trigonal ordered SnS0.5Se1.5 (space group P-3m1, trigonal), Cl(Se) defect (site 3 of 3), 16.7% Cl-doped; PBE+D3(BJ); a-axis length: 3.821 Å; cell length c: 23.64 Å; mean dopant–neighbour distance over the 3 closest atoms: 2.845 Å; relative change in volume per atom: 0.434 %
rhombohedral YSc2In2N5 (space group R3m, rhombohedral), C(N) defect (site 3 of 5), 20% C-doped; PBE; a-axis length: 3.333 Å; cell length c: 40.71 Å; mean dopant–neighbour distance over the 6 closest atoms: 2.434 Å; relative change in volume per atom: 2.323 %
monoclinic ordered Ge0.125Si0.875 (space group Pm, monoclinic); PBEsol; a-axis length: 6.355 Å; lattice parameter b: 3.845 Å; cell length c: 6.657 Å
rhombohedral GaAl6 (space group R-3m, rhombohedral); PBEsol; a-axis length: 2.863 Å; cell length c: 48.31 Å
tetragonal BaZnAsF (space group P4/nmm, tetragonal), O(F) defect, 25% O-doped; PBEsol; a-axis length: 4.173 Å; cell length c: 9.784 Å; mean dopant–neighbour distance over the 4 closest atoms: 2.479 Å; relative change in volume per atom: 2.338 %
hexagonal ordered W0.25Mo0.75S2 (space group P-6m2, hexagonal), Se(S) defect (site 1 of 4), 1/24 substitution; rVV10; a-axis length: 3.220 Å; cell length c: 24.96 Å; mean dopant–neighbour distance over the 3 closest atoms: 2.569 Å; relative change in volume per atom: 0.673 %
orthorhombic PbSnSSe (space group Pmm2, orthorhombic); PBEsol; a-axis length: 4.183 Å; lattice parameter b: 5.925 Å; cell length c: 4.284 Å
monoclinic ordered Hf0.8Zr0.2N (space group C2/m, monoclinic); r²SCAN; a-axis length: 10.63 Å; lattice parameter b: 3.198 Å; cell length c: 7.847 Å
rhombohedral Zn2GaAl3O8 (space group R-3m, rhombohedral), Cu(Zn) defect, 1/4 substitution; PBE; a-axis length: 5.799 Å; cell length c: 14.46 Å; mean dopant–neighbour distance over the 4 closest atoms: 1.991 Å; relative change in volume per atom: -0.048 %
tetragonal ZnIn2Se4 (space group I-4, tetragonal), Al(Zn) defect, biaxial ε_∥ = +0.75% on (001), doping level 1/5; PBEsol; a-axis length: 5.718 Å; cell length c: 11.51 Å; mean dopant–neighbour distance over the 4 closest atoms: 2.424 Å; relative change in volume per atom: 0.898 %
cubic K2SiF6 (space group Fm-3m, cubic); PBEsol; a-axis length: 8.072 Å; ρ_calc: 2.781 g/cm³; average nearest-neighbour interatomic distance: 1.965 Å; minimum interatomic distance: 1.705 Å; vs experiment: a = 8.142 Å (diffraction), density = 2.66 g/cm³ (cubic)
alpha-GaF3; PBE; a-axis length: 5.103 Å; cell length c: 13.29 Å; vs experiment: a = 5, c = 12.97 Å (VF3 type)
trigonal WMo2 (space group P-3m1, trigonal), Nb(W) defect, biaxially strained by +1.2% in the (0001) plane ({111} in cubic notation), 11.1% replaced by niobium; PBEsol; a-axis length: 4.493 Å; cell length c: 2.698 Å; mean dopant–neighbour distance over the 8 closest atoms: 2.751 Å; relative change in volume per atom: 0.200 %
rhombohedral HfTaSi2 (space group R-3m, rhombohedral); PBEsol; a-axis length: 3.663 Å; cell length c: 18.11 Å
monoclinic InSbTe3 (space group C2/m, monoclinic); PBE+D3(BJ); a-axis length: 19.89 Å; lattice parameter b: 4.287 Å; cell length c: 7.298 Å; ρ_calc: 6.674 g/cm³; average nearest-neighbour interatomic distance: 2.975 Å; angle between the a and c axes of the conventional cell: 97.90 deg
monoclinic Cd3HgSTe3 (space group Pm, monoclinic); PBEsol; a-axis length: 7.342 Å; lattice parameter b: 4.469 Å; cell length c: 7.761 Å
tetragonal In2GaPAs2 (space group I-4m2, tetragonal); PBE; a-axis length: 4.212 Å; cell length c: 17.98 Å; ρ_calc: 5.000 g/cm³; average nearest-neighbour interatomic distance: 2.551 Å; mean separation ⟨d⟩ between phosphorus and its 4 closest neighbors: 2.583 Å
trigonal ordered In0.25Ga0.75Se (space group P3m1, trigonal); PBE+D3(BJ); a-axis length: 3.833 Å; cell length c: 16.19 Å
monoclinic In6Ga2PAs7 (space group Pm, monoclinic), Se(As) defect (site 2 of 7), 1/14 substitution; r²SCAN; a-axis length: 5.975 Å; lattice parameter b: 4.233 Å; cell length c: 17.06 Å; mean dopant–neighbour distance over the 4 closest atoms: 2.740 Å; relative change in volume per atom: 1.281 %
triclinic InGaSeTe (space group P1, triclinic), Br(Te) defect (site 1 of 2), 1/8 substitution; PBE+D3(BJ); a-axis length: 4.012 Å; lattice parameter b: 7.108 Å; cell length c: 8.879 Å; mean dopant–neighbour distance over the 3 closest atoms: 2.793 Å; relative change in volume per atom: -0.174 %
orthorhombic TiO2 (space group Pnma, orthorhombic), N(O) defect (2-fold site), 1/16 substitution; PBE; a-axis length: 6.074 Å; lattice parameter b: 3.806 Å; cell length c: 8.935 Å; mean dopant–neighbour distance over the 2 closest atoms: 1.896 Å; relative change in volume per atom: 1.199 %
AlGa3Sb4 (space group P-43m), Ge substituting for Sb, 6.25% Ge; PBE; a-axis length: 6.179 Å; mean dopant–neighbour distance over the 4 closest atoms: 2.501 Å; relative change in volume per atom: -1.466 %
Zr5Al2C3 (space group R-3m); PBEsol; a-axis length: 3.301 Å; cell length c: 51.43 Å
cubic BaSrLiReO6 (space group F-43m, cubic), Tc(Re) defect, 1/4 substitution; PBE; a-axis length: 8.063 Å; mean dopant–neighbour distance over the 6 closest atoms: 1.887 Å; relative change in volume per atom: -0.443 %